Calculated properties

tetragonal AlInP₂ (space group P-4m2), at 1.5 GPa by HSE06 → computed energy gap 2.1 eV [observed: In0.5Al0.5P (zincblende random alloy, F-43m): smallest direct gap 2.6 eV (film, low-temperature optical absorption)]
monoclinic AgScSe₂ (space group C2/m) by r2SCAN → computed energy gap 1.4 eV
W2V2CN3 (space group Pm) by HISS → computed energy gap 0.0 eV
ThTeF2 (space group Pmmn) by HSE06 → computed energy gap 2.1 eV
stannite CdCu₂SiTe₄ (space group I-42m) by GW (G0W0 from PBEsol) → computed energy gap 0.9 eV
SiSSe (space group C2/m) by DD-RSH-CAM → computed energy gap 3.8 eV
rhombohedral B₂AsSb (space group R3m), +3% uniaxial strain along [1-100] by GW (G0W0 from HSE06) → computed energy gap 1.2 eV
hexagonal perovskite Ta₄Ba₅O₁₅, +1% biaxial strain in the (0001) plane by HSEsol → computed energy gap 4.4 eV [observed: Ta4Ba5O15 (P-3m1): band gap 4.06 eV (undoped)]
orthorhombic CaN₆ (space group Fddd), on the lattice of SrN6 by r2SCAN → computed energy gap 3.8 eV
cubic W₄VZr (space group F-43m) by HSE06 → computed energy gap 0.0 eV
orthorhombic Cs₃FrI₄ (space group Cmmm) by HSE06 → computed energy gap 4.8 eV
MnNi3Ga2 (space group P-3m1), +0.75% biaxial strain in the (0001) plane by MS-PBEl → computed energy gap 0.0 eV
LiScAuIn (space group F-43m) by HSE06 → computed energy gap 0.4 eV
tetragonal Ba₃SiS₅ (space group I4/mcm) by HSE06 → computed energy gap 3.2 eV
tetragonal Ag₂Au₄Ca (space group I4/mmm) by SG4 → computed energy gap 0.0 eV
orthorhombic AlAsO₄ (space group Cmcm) by evGW@r²SCAN → computed energy gap 7.0 eV
cubic AlIrRuHf (space group F-43m) by HSE06 → computed energy gap 0.6 eV
monoclinic GaAlIn₂P₂Sb₂ (space group Pm) by B3LYP → computed energy gap 0.8 eV
zincblende MgSe, +1.5% biaxial strain in the (111) plane by GW (G0W0 from HSE06) → computed energy gap 4.4 eV [observed: unstrained MgSe (zinc blende, F-43m): band gap 4.05 eV (300 K)]
hexagonal KGeSb (space group P6₃mc) by HSE06 → computed energy gap 0.8 eV
rhombohedral SnBaKRbI₆ (space group R3) by HSE06 → computed energy gap 3.6 eV
rhombohedral Li₂KSb (space group R-3m) by HSE12 → computed energy gap 1.4 eV
orthorhombic AuZnRbS₂ (space group Cmme) by HSE06 → computed energy gap 2.8 eV
KInO2 (space group P63/mmc) by DSH → computed energy gap 5.2 eV
rhombohedral WMo₃O₆ (space group R3) by HSE06 → computed energy gap 0.0 eV
monoclinic AlBiTe₃ (space group P2₁/m) by HSE06 → computed energy gap 0.6 eV
tetragonal VF₅ (space group P4/n) by r²SCAN+D3(BJ) → computed energy gap 3.7 eV
wurtzite InN (space group P6₃mc), +1.8% shear strain between [1-100] and [11-20] by HSE06 → computed energy gap 0.6 eV [observed: unstrained InN (P63mc): band gap 0.68 eV (300 K, direct)]
monoclinic Sr₄S₃O (space group C2/m) by HSE06 → computed energy gap 3.2 eV
rhombohedral In₄Te₂SeS (space group R3m) by r²SCAN+D3(BJ) → computed energy gap 0.6 eV
trigonal Al₂Zn₂S₂Se₃ (space group P-3m1) by HSE06+D3 → computed energy gap 1.3 eV
GaCuO2 (space group C2/m) by r²SCAN-L → computed energy gap 1.1 eV [observed: GaCuO2 (delafossite): optical gap 3.6 eV (direct absorption edge)]